According to DFT-PBEsol, Mg2PdAl (space group F-43m) has a C44 of 64.96 GPa, a Drude plasma energy ħω_p averaged over directions of 6.656 eV, a direction-averaged resistivity scaling figure of merit (ρ0λ) of 11.81 10⁻¹⁶ Ω m² and a Voigt-Reuss-Hill Poisson ratio ν_VRH of 0.354. According to PET-OMAD-S (machine-learned potential), Ga₂BP₃ (space group #156) has a C44 of 53.05 GPa, a Voigt-Reuss-Hill Poisson ratio ν_VRH of 0.254, an empirical-model Hv of 8.681 GPa, an aggregate compressional wave velocity VP of 6.647 km s⁻¹, a transverse sound velocity vt of the polycrystalline aggregate of 3.819 km s⁻¹ and a Debye temperature derived from elastic moduli of 490.4 K. According to SevenNet-0 (machine-learned potential), TiVMoN₃ (space group #156) has a C44 of 95.37 GPa. At the SevenNet-0 (machine-learned potential) level, EuZn2PAs (space group P3m1) shows a C44 of 19.93 GPa, a Voigt-Reuss-Hill Poisson ratio ν_VRH of 0.338, an aggregate compressional wave velocity VP of 3.805 km s⁻¹, a transverse sound velocity vt of the polycrystalline aggregate of 1.883 km s⁻¹ and a Debye temperature derived from elastic moduli of 228.0 K. At the DFT-PBE level, Pd shows a C44 of 67.35 GPa. In experiments on it, the C44 is 71.73 GPa (single crystal, 300 K). At the PET-OMat-S (machine-learned potential) level, ZrO₂ (space group #87) shows a C44 of 30.25 GPa, a Voigt-Reuss-Hill Poisson ratio ν_VRH of 0.257, an aggregate compressional wave velocity VP of 5.230 km s⁻¹, a transverse sound velocity vt of the polycrystalline aggregate of 2.992 km s⁻¹ and a Debye temperature derived from elastic moduli of 402.4 K. In experiments on ZrO2 (phase not stated), the Poisson's ratio is 0.3 (commercial gauge block ceramic), the longitudinal speed of sound is 7020 m/s (ceramic, sample density 5.70 g/cm3) and the transverse speed of sound is 3660 m/s (ceramic, sample density 5.70 g/cm3). According to PET-OMat-S (machine-learned potential), WReO6 (space group P4/mmm) has a C44 of 83.94 GPa. At the DFT-PBEsol level, Al₂NP (space group #160) shows a C44 of 48.33 GPa. According to PET-OMat-S (machine-learned potential), PtNi₃Al₄ (space group #146) has a C44 of 86.59 GPa. At the MACE-MPA-0 (machine-learned potential) level, ordered Mg₀.₄Cd₀.₂Hg₀.₄Se (space group #119) shows a C44 of 21.61 GPa, a Voigt-Reuss-Hill Poisson ratio ν_VRH of 0.340, an aggregate compressional wave velocity VP of 3.316 km s⁻¹, a transverse sound velocity vt of the polycrystalline aggregate of 1.632 km s⁻¹ and a Debye temperature derived from elastic moduli of 176.8 K. At the DFT (LDA) level, GaAs (space group P63mc) (on the lattice of InAs) (remark: doubtful) shows a C44 of 27.88 GPa, a Voigt-Reuss-Hill Poisson ratio ν_VRH of 0.015, an aggregate compressional wave velocity VP of 3.765 km s⁻¹, a transverse sound velocity vt of the polycrystalline aggregate of 2.642 km s⁻¹ and a Debye temperature derived from elastic moduli of 283.4 K. Measurements on unstrained GaAs (F-43m) find a Poisson's ratio of 0.24, a longitudinal speed of sound of 5.24 km/s and a transverse speed of sound of 3.35 km/s (300 K). Measurements on unstrained GaAs (phase not stated) find a Debye temperature of 342 K (80 K, calorimetric). At the PET-OMat-S (machine-learned potential) level, V₄ZrN₅ (space group #166) shows a C44 of 168.3 GPa, a Voigt-Reuss-Hill Poisson ratio ν_VRH of 0.311, an aggregate compressional wave velocity VP of 8.085 km s⁻¹, a transverse sound velocity vt of the polycrystalline aggregate of 4.236 km s⁻¹ and a Debye temperature derived from elastic moduli of 667.7 K.